Computed values

tetragonal TaFe$_{2}$Ni$_{2}$Zn (P$\bar{4}$m2) (superlattice with 2/2 periodicity) was studied in mBEEF, where its electronic DOS in a window of about ±0.4 eV centered on the Fermi energy equals 0.766 states/eV per atom, its electron spin polarization in an energy window around E$_{F}$ equals -23.93 % and its highest spin moment of any atom equals 2.183 Bohr magnetons.
rhombohedral NbS$_{2}$ (R$\bar{3}$m) was studied in r2SCAN+D3(BJ), where its electronic DOS in a window of about ±0.4 eV centered on the Fermi energy equals 0.517 states/eV per atom.
Within DFT-HSE06, orthorhombic BaAu$_{2}$AlGa (Pmm2) (superlattice with 1/1 periodicity) is found to have an electronic DOS in a window of about ±0.4 eV centered on the Fermi energy of 0.465 states/eV per atom.
orthorhombic ZrTiGe$_{2}$ (Pmma) was studied in DFT-PBEsol, where its electronic DOS in a window of about ±0.4 eV centered on the Fermi energy equals 0.563 states/eV per atom.
CdNiSn2N4 (I-4) (1 + 1 superlattice) was studied in vdW-DF2, where its electronic DOS in a window of about ±0.4 eV centered on the Fermi energy equals 0.324 states/eV per atom, its electron spin polarization in an energy window around E$_{F}$ equals -88.70 % and its highest spin moment of any atom equals 1.389 Bohr magnetons.
Within MS-B86bl, hexagonal Hf$_{2}$Ru$_{2}$SiGe (P$\bar{6}$m2) (superlattice with 1/1 periodicity) is found to have an electronic DOS in a window of about ±0.4 eV centered on the Fermi energy of 0.634 states/eV per atom.
monoclinic Pd$_{3}$AuIn (C2/c) was studied in r2SCAN+SOC, where its electronic DOS in a window of about ±0.4 eV centered on the Fermi energy equals 0.385 states/eV per atom.
hexagonal Mg$_{2}$PdAl (P6$_{3}$/mmc) was studied in BLYP, where its electronic DOS in a window of about ±0.4 eV centered on the Fermi energy equals 0.315 states/eV per atom.
Within DFT-r2SCAN, tetragonal USbTe (P4/nmm) is found to have an electronic DOS in a window of about ±0.4 eV centered on the Fermi energy of 0.938 states/eV per atom, an electron spin polarization in an energy window around E$_{F}$ of 83.48 % and a highest spin moment of any atom of 2.642 Bohr magnetons. As measured, USbTe (P4/nmm) has an ordered moment of 1.93 μB (tetragonal P4/nmm, single crystal, for U, magnetization).
Within DFT (LDA), tetragonal Mo$_{2}$CoNi (I4/mmm) is found to have an electronic DOS in a window of about ±0.4 eV centered on the Fermi energy of 0.940 states/eV per atom and a highest spin moment of any atom of 0.000 Bohr magnetons.
orthorhombic Mn$_{5}$Co (Cmmm) was studied in DFT-PBEsol (remark: doubtful), where its electronic DOS in a window of about ±0.4 eV centered on the Fermi energy equals 1.063 states/eV per atom and its highest spin moment of any atom equals 1.763 Bohr magnetons.
Within DFT-PBEsol, hexagonal Ti$_{6}$AlSn (P$\bar{6}$m2) (superlattice with 1/1 periodicity) is found to have an electronic DOS in a window of about ±0.4 eV centered on the Fermi energy of 1.106 states/eV per atom.
Within DFT (LDA), orthorhombic Re$_{2}$S$_{2}$TeSe (Imm2) (superlattice with 1/1 periodicity) is found to have an electronic DOS in a window of about ±0.4 eV centered on the Fermi energy of 0.140 states/eV per atom.
Within DFT (LDA), hexagonal Cr$_{2}$Co$_{2}$SiGe (P$\bar{6}$m2) (superlattice with 1/1 periodicity) is found to have an electronic DOS in a window of about ±0.4 eV centered on the Fermi energy of 1.225 states/eV per atom, an electron spin polarization in an energy window around E$_{F}$ of 18.20 % and a highest spin moment of any atom of 0.823 Bohr magnetons.
Within rev-vdW-DF2, trigonal Ru$_{3}$AsP (P$\bar{3}$m1) (superlattice with 2/2 periodicity) is found to have an electronic DOS in a window of about ±0.4 eV centered on the Fermi energy of 0.673 states/eV per atom.
orthorhombic TaTeS$_{3}$ (Ama2) was studied in DFT-HSE06, where its electronic DOS in a window of about ±0.4 eV centered on the Fermi energy equals 0.217 states/eV per atom.